| Formula | Space group | Case | expt. | Functional | Remark | Result |
|---|---|---|---|---|---|---|
| RuV2WO10 | Pmn2_1, #31 | +3% biaxial strain in the (001) plane | - | DFT (PBE) | - | volume per atom 16.3 A^3/atom |
| MgCr2F10 | C2, #5 | - | - | PBE+U | - | heat of formation -2.90 eV/atom |
| Ag3Cu2NiSn2 | R3m | at 8 GPa | - | DFT (PBEsol) | - | (V − V0)/V0 -5.774 % |
| HfAu2 | I4/mmm | at 4 GPa | - | MACE-MPA-0 (machine-learned potential) | - | wavenumber of the lowest-lying optical phonon at the Brillouin zone centre (negative if imaginary) 105.1 cm-1 |
| La3AgSiS7 | P63 | - | - | MACE-MPA-0 (machine-learned potential) | - | heat of formation -1.62 eV/atom |
| WGeSi | Ibam, #72 | - | - | DFT (r2SCAN) | - | unit-cell parameter a 7.986 Å; b lattice parameter 9.267 Å; unit cell dimension c 4.619 Å; ρ_calc 11.06 g/cc; average nearest-neighbour interatomic distance 2.615 Å; minimum first-shell distance around Si 2.614 Å |
| Al6P5As | C222, #21 | - | - | PET-OMAD-S (machine-learned potential) | - | arithmetic mean of the Voigt and Reuss shear moduli 41.48 GPa; Hill Young's modulus EH 106.1 GPa |
| face-centered cubic zinc metal | - | - | Zn (P63/mmc): density = 7.133 g/cm³ (at STP) | DFT (PBE) | - | ρ_calc 7.166 g/cc; average nearest-neighbour interatomic distance 2.777 Å; unit-cell parameter a 3.928 Å; ⟨d⟩ from the Zn site to its 12 NNs 2.777 Å |
| TaCuBr2F | Pmmm, #47 | - | - | PET-OMat-S (machine-learned potential) | without LO-TO splitting | top zone-centre optical mode 480 cm-1 |
| Sr2Nb2O7 | Cmc21 | - | volume = 13.58 Å³/atom (diffraction) | DFT (PBEsol) | - | volume per atom 13.7 A^3/atom |
| CdO (cadmium(II) oxide) | - | two-dimensional crystal, on the lattice of SnO | - | DFT (PBE) | - | E_vac − E_VBM 5.32 eV |
| TaNb2BiO10 | Amm2 | - | - | PET-OMat-S+D3(BJ) (machine-learned potential) | - | wavenumber of the lowest-lying optical phonon at the Brillouin zone centre (negative if imaginary) -38.86 cm-1 |
| SnPbSi4Ge6 | Pm, #6 | -4.5% biaxial strain in the (010) plane | - | DFT (r2SCAN) | - | longest Ge–neighbour distance in the first coordination sphere 2.637 Å; out-of-plane strain normal to (010) 2.879 % |
| InSbSe3 | R3m, #160 | -1.5% biaxial strain in the (0001) plane | - | mBJ | - | reciprocal of the direction-averaged inverse hole effective mass 0.591 m_e |
| ordered W0.75Mo0.25O3 | P4/mmm, #123 | - | - | DFT-LDA | - | heat of formation -2.41 eV/atom |
| TiSO5 | Pnma, #62 | - | - | DFT-LDA | doubtful | reciprocal of the direction-averaged inverse hole effective mass 1.646 m_e |
| ordered Sn0.25Ge0.75S0.5Se0.5 | Pm, #6 | +2.4% biaxial strain in the (001) plane | - | optB88-vdW | - | total energy per atom referenced to zero strain 6.670 meV atom⁻¹; average in-plane normal stress (+ tensile, − compressive) 1.684 GPa |
| ordered In0.5Ga0.5N | P3m1, #156 | +1% biaxial strain in the (10-10) plane | - | GFN1-xTB (tight binding) | - | total energy per atom referenced to zero strain 1.475 meV atom⁻¹; average in-plane normal stress (+ tensile, − compressive) 1.559 GPa |
| MnSbS2Br | C2/m, #12 | spins alternating (001) planes | - | DFT (r2SCAN) | - | calculated band gap 1.40 eV |
| ordered Ge0.25Si0.75 | P3m1, #156 | -2.4% biaxial strain in the (0001) plane | - | Tersoff (force field) | - | wavenumber of the lowest-lying optical phonon at the Brillouin zone centre (negative if imaginary) 149.9 cm-1 |
| cadmium thiochromite thiospinel | - | on the lattice of MnCr2S4 | CdCr2S4 (Fd-3m): net moment = 0.857 μB/atom (at 2 K, by SQUID magnetometry, on a single crystal) | DFT (PBE) | - | net spin moment 0.86 Bohr magnetons per atom |
| ordered Sr0.5Ca0.5SnO3 | P4/mmm, #123 | - | - | SevenNet-0 (machine-learned potential) | - | arithmetic mean of the Voigt and Reuss shear moduli 78.56 GPa; Hill Young's modulus EH 199.2 GPa; second-order elastic constant C11 271.8 GPa; second-order elastic constant C12 80.39 GPa; second-order elastic constant C13 77.01 GPa; second-order elastic constant C33 273.2 GPa |
| SnO2 (stannic oxide) | R32, #155 | - | SnO2 (cassiterite, P42/mnm): density = 6.99 g/cm³ (gem-quality mineral) | DFT (PBE) | - | unit-cell parameter a 9.508 Å; unit cell dimension c 9.307 Å; ρ_calc 3.091 g/cc; average nearest-neighbour interatomic distance 1.962 Å |
| Hf2NbVN4 | C2/m, #12 | +1.6% uniaxial strain along [010], other dimensions held | - | SevenNet-l3i5 (machine-learned potential) | - | total energy per atom referenced to zero strain 3.207 meV atom⁻¹; axial stress under uniaxial loading (tensile positive) 5.896 GPa |
| HfMoSe3Te | P3m1, #156 | - | - | SCAN | - | N(E) within ~0.2 eV of EF 0.319 states/eV per atom |
| PbZrO3 (lead zirconium oxide) | P4mm, #99 | -0.75% biaxial strain in the (100) plane | unstrained PbZrO3 (Pbam): volume = 14.27 Å³/atom (100 K, diffraction) | CHGNet 0.3.0 (machine-learned potential) | - | volume per atom 15.2 A^3/atom |
| NiSi | Pmmn | - | NiSi (Pnma): volume = 12.15 Å³/atom (diffraction) | DFT (PBEsol) | - | volume per atom 11.3 A^3/atom |
| MgSnSeTe | P4/mmm, #123 | +0.75% uniaxial strain along [110] | - | DFT (PBE) | - | volume per atom 27.4 A^3/atom |
| FePt3 | P4/mmm, #123 | -0.8% uniaxial strain along [001] | - | DFT (PBEsol) | - | average transverse strain 0.304 % |
| GeHf5N8 | Pm, #6 | - | - | DFT (PBEsol) | doubtful | average electron effective mass 0.44 m_e |
| ordered Sn0.5Ge0.5Si2N4 | Pm, #6 | +3% biaxial strain in the (001) plane | - | PET-MAD-S 1.6 (machine-learned potential) | - | volume per atom 12.1 A^3/atom |
| wurtzite cadmium(II) telluride | - | - | CdTe (F-43m): volume = 34.01 Å³/atom (diffraction) | PBE+D3(BJ) | - | volume per atom 34.6 A^3/atom |